Calculated properties

According to PBEsol, As1 Ga1 In1 N1 (space group P3m1) (+2.4% biaxial strain parallel to (0001)) has a lattice constant a of 3.692 Å, a lattice constant c of 6.490 Å, a density of 5.926 g/cm³, a mean distance to the nearest neighbour of 2.249 Å, a shortest distance from In to its first shell of neighbours of 2.159 Å and a longest distance from In to its first shell of neighbours of 2.159 Å. At the PBEsol level, TaWCN (space group Pmm2) (on the lattice of TaNbCN) shows a density of states within about 0.2 eV of the Fermi level of 0.136 states/eV per atom. According to rVV10, a nanosheet of Br1 I1 Nb1 O1 (biaxially strained in plane by +1.5%) has an electron affinity of 4.57 eV. When Cd2 O7 Ta2 (Fd-3m) is measured, the volume is 12.71 Å³/atom (diffraction). According to PBEsol, Cd2 O7 Ta2 (space group Fd-3m) has a volume of 12.8 Å³/atom. At the PBEsol level, a nanosheet of Ga1 S1 shows a mean in-plane Young's modulus of the sheet of 81.56 N/m. At the PBE+D3(BJ) level, C1 Ge2 O2 (space group I-4m2) (-0.5% biaxial strain parallel to (001)) shows a calculated smallest direct gap of 1.459 eV. According to PBE, epsilon-FeSi-type NiSi ((001) plane strained biaxially by +2%, remaining dimensions unchanged) has a mean distance to the nearest neighbour of 2.397 Å, a shortest distance from Si to its first shell of neighbours of 2.397 Å and a longest distance from Si to its first shell of neighbours of 2.502 Å. At the MS2 level, C1 Fe1 O2 Sr1 (space group P4/mmm) (antiferromagnetic order between adjacent (001) planes) (remark: doubtful: it includes the strain energy of another functional's geometry) shows an energy relative to the ferromagnetic start of -6.32 meV per Fe atom. In the lab, Ti2CS (P63/mmc) at ambient pressure shows a volume of 12.49 Å³/atom (diffraction). According to revTPSS, H-phase Ti2CS (pressurized to 2 GPa) has a volume of 12.2 Å³/atom. According to RPBE, Au1 In1 Pd3 Sn1 (space group P3m1) has a volume of 18.1 Å³/atom. According to SevenNet-l3i5 (machine-learned potential), Pb3Hf2NbO9 (space group P4/mmm) has an energy of formation of -2.34 eV/atom. In the lab, Si0.5Ge0.5 (diamond-type random alloy, Fd-3m) shows a highest zone-centre phonon of 490 cm⁻¹ (film, 300 K, Raman scattering). At the PBE level, SiGe (space group Pmna) (remark: without LO-TO splitting) shows a top optical phonon of 478 cm-1. Experimentally, unstrained TiO2 (phase not stated) has a refractive index of 2.9 (at 488 nm, 298 K). Experimentally, unstrained TiO2 (rutile, P42/mnm) has an electronic permittivity of 7.37 (weighted mean over directions). According to PBEsol+U, TiO2 (space group Pnma) (+2.25% shear strain between [100] and [010]) has a mean electronic relative permittivity of 4.076 and a long-wavelength refractive index (mean over directions) of 2.019. At the MEAM (force field) level, C3 Si5 (space group Pm) shows a volume of 12.6 Å³/atom. At the PBE level, Ag3 Br1 Cl2 (space group Immm) shows a volume of 23.0 Å³/atom. According to PBE, C1 N1 Ti4 (space group P2/c) has a lattice constant a of 5.351 Å, a lattice constant b of 5.940 Å, a lattice constant c of 5.348 Å, a density of 4.604 g/cm³, a mean distance to the nearest neighbour of 2.077 Å and a β of the conventional cell of 112.7 °. At the PBEsol level, brannerite-type ZnV2O6 ((001) plane strained biaxially by -2.4%, remaining dimensions unchanged) shows an energy relative to the unstrained cell of 13.07 meV/atom and a mean in-plane stress, positive in tension of -7.975 GPa. At the SevenNet-l3i5 (machine-learned potential) level, O3 W1 (space group Pm-3m) (+0.8% [001] uniaxial strain) shows a lowest optical phonon at the zone centre (negative if imaginary) of -177.0 cm⁻¹. At the optB88-vdW level, As1 In2 Sb1 (space group P3m1) (pressurized to 1.5 GPa) (remark: without LO-TO splitting) shows a top optical phonon of 202 cm-1. At the AM05 level, Zn2HfSnO6 (space group R3) (+1.5% shear strain between [0001] and [11-20]) (remark: doubtful) shows a hole mass (harmonic mean over directions) of 4.849 m_e. According to PBEsol, Al2 As1 B1 N4 (space group Cm) (pressurized to 4 GPa) has a lattice constant a of 10.81 Å, a lattice constant b of 2.825 Å, a lattice constant c of 4.863 Å, a density of 4.391 g/cm³, a mean distance to the nearest neighbour of 1.753 Å and a shortest distance from Al to its first shell of neighbours of 1.846 Å. At the PBEsol level, Ge1 Hf1 O12 Si4 (space group C2) (remark: doubtful) shows a hole mass (harmonic mean over directions) of 2.485 m_e. As measured, Ga1 O4 Ta1 (P2/c) has a band gap of 4.61 eV (powder, diffuse reflectance). According to PBEsol, Ga1 O4 Ta1 (space group C2) has a calculated band gap of 3.39 eV. At the PBE level, C8 Si7 Sn1 (space group Pm) (+1.5% biaxial strain parallel to (001)) shows a calculated smallest direct gap of 1.688 eV. At the rSCAN level, Ni1 Te2 Zr6 (space group P-62m) (-2.4% biaxial strain parallel to (10-10)) shows a volume of 20.6 Å³/atom. According to PBE+D3(BJ), ScTaSe2Te2 (space group P-6m2) has a density of states within about 0.2 eV of the Fermi level of 0.888 states/eV per atom. At the GFN1-xTB (tight binding) level, SnGe3 (space group C2/m) shows an energy relative to the P-4m2 order of -23.11 meV/atom. According to HSE06@PBE, Ge2 Hf1 Se8 Zr1 (space group P2) has a calculated band gap of 1.40 eV. At the PBEsol level, C6 Si5 Sn1 (space group P3m1) shows an energy of formation of -0.01 eV/atom. At the PET-OMAD-S (machine-learned potential) level, B1 C2 Hf3 (space group I4/mmm) shows an elastic constant C44 of 107.4 GPa. According to PBEsol, Cd3 Se1 Te2 (space group Cm) (+0.5% [001] uniaxial strain) has a lattice constant a of 14.89 Å, a lattice constant b of 4.496 Å, a lattice constant c of 12.73 Å, a density of 5.782 g/cm³, a mean distance to the nearest neighbour of 2.725 Å and a shortest distance from Se to its first shell of neighbours of 2.643 Å. At the PBEsol level, Mg1 O6 Sr2 W1 (space group I4/m) (+0.8% [001] uniaxial strain) shows an energy relative to the unstrained cell of 0.425 meV/atom and a uniaxial stress, positive in tension of 1.531 GPa.